{"compound": "KGeAs", "space_group": "P6_3mc", "method": "PET-OMAD-S (machine-learned potential)", "average volume per atom [A^3/atom]": 26.8}
{"compound": "LiCuGa2Se2S2", "space_group": "C2", "system": "+2.4% biaxial strain in the (010) plane", "method": "HSE06", "average volume per atom [A^3/atom]": 21.4}
{"compound": "Cd2Sn2As2BiSb", "space_group": "C2", "system": "at 1 GPa", "method": "SevenNet-l3i5+D3(BJ) (machine-learned potential)", "remark": "doubtful: it relaxed to a cell whose proportions differ from the given one's by over 8%", "average volume per atom [A^3/atom]": 30.7}
{"compound": "PdSe2", "space_group": "Pnnm", "experimental value": "PdSe2 (Pbca): volume = 21.20 Å³/atom (diffraction)", "method": "PBEsol", "average volume per atom [A^3/atom]": 20.1}
{"compound": "NiAs-type PtSn", "space_group": "P6_3/mmc", "experimental value": "volume = 19.81 Å³/atom (diffraction)", "method": "r2SCAN", "average volume per atom [A^3/atom]": 20.3}
{"compound": "Zn6S3Se2Te", "space_group": "P3m1", "system": "+0.75% biaxial strain in the (0001) plane", "method": "HSE06", "average volume per atom [A^3/atom]": 22.7}
{"compound": "Ta2Mo2S7Se", "space_group": "P3m1", "method": "rVV10", "average volume per atom [A^3/atom]": 19.5}
{"compound": "Sr2Ni2Ru2Si3Ge", "space_group": "C2", "system": "+1.5% biaxial strain in the (001) plane", "method": "HSE12s+SOC", "average volume per atom [A^3/atom]": 17.9}
{"compound": "NaIn3P2Te2", "space_group": "P-4m2", "method": "r2SCAN", "average volume per atom [A^3/atom]": 31.4}
{"compound": "Cu2ZnGeTe4", "space_group": "I-4", "system": "-1% biaxial strain in the (001) plane", "method": "r2SCAN", "average volume per atom [A^3/atom]": 26.9}
{"compound": "CdZn4Se4Te", "space_group": "R3m", "method": "CHGNet 0.3.0 (machine-learned potential)", "average volume per atom [A^3/atom]": 25.8}
{"compound": "GaAl3BP5", "space_group": "R3m", "system": "+2% biaxial strain in the (0001) plane", "method": "GFN1-xTB (tight binding)", "average volume per atom [A^3/atom]": 20.4}
{"compound": "Mg4Te3O", "space_group": "P-43m", "method": "TM", "average volume per atom [A^3/atom]": 25.9}
{"compound": "TaTe2H", "space_group": "R3m", "method": "SCAN+rVV10", "average volume per atom [A^3/atom]": 20.5}
{"compound": "MgYSc2O", "space_group": "P4/mmm", "method": "r2SCAN", "average volume per atom [A^3/atom]": 19.5}
{"compound": "Ca2LaY", "space_group": "P4mm", "method": "HISS", "average volume per atom [A^3/atom]": 41.0}
{"compound": "CsBe4As3", "space_group": "P4/mmm", "method": "r2SCAN", "average volume per atom [A^3/atom]": 18.9}
{"compound": "ScKTe2", "space_group": "P-42_1m", "method": "PBEsol", "average volume per atom [A^3/atom]": 32.2}
{"compound": "Ba2IrZnO6", "space_group": "Fm-3m", "method": "PET-OMat-S (machine-learned potential)", "remark": "not the ground state", "average volume per atom [A^3/atom]": 13.8}
{"compound": "SnSi7", "space_group": "R3m", "system": "-2% biaxial strain in the (0001) plane", "method": "PBEsol", "average volume per atom [A^3/atom]": 20.9}
{"compound": "hexagonal WSi2", "experimental value": "WSi2 (I4/mmm): volume = 13.48 Å³/atom (diffraction)", "method": "r2SCAN+D3(BJ)", "average volume per atom [A^3/atom]": 13.2}
{"compound": "AcY2Tl3Te6", "space_group": "C2/m", "method": "PBEsol", "average volume per atom [A^3/atom]": 34.7}
{"compound": "TiPtCu", "space_group": "P4/nmm", "method": "HISS", "average volume per atom [A^3/atom]": 14.5}
{"compound": "GaTaO4", "space_group": "Cmmm", "system": "+1% uniaxial strain along [100]", "method": "PET-MAD-S 1.6 (machine-learned potential)", "average volume per atom [A^3/atom]": 10.9}
{"compound": "AgInAt4", "space_group": "I-4", "method": "PBEsol", "average volume per atom [A^3/atom]": 42.4}
{"compound": "MgAlGaSnAs4", "space_group": "I-4", "system": "at 3 GPa", "method": "N12", "average volume per atom [A^3/atom]": 23.6}
{"compound": "CsMgZn3As3", "space_group": "Pmm2", "method": "r2SCAN", "average volume per atom [A^3/atom]": 24.1}
{"compound": "Nb3Ru", "space_group": "Fm-3m", "method": "PBEsol", "average volume per atom [A^3/atom]": 16.2}
{"compound": "NbRhPtPd", "space_group": "I-4m2", "method": "LDA", "average volume per atom [A^3/atom]": 14.7}
{"compound": "Sr2SSe", "space_group": "P4/mmm", "method": "r2SCAN", "average volume per atom [A^3/atom]": 29.3}
{"compound": "TaNbSi", "space_group": "Fmmm", "method": "r2SCAN+SOC", "average volume per atom [A^3/atom]": 16.1}
{"compound": "SrMgIn2", "space_group": "Fm-3m", "method": "PBEsol", "average volume per atom [A^3/atom]": 26.6}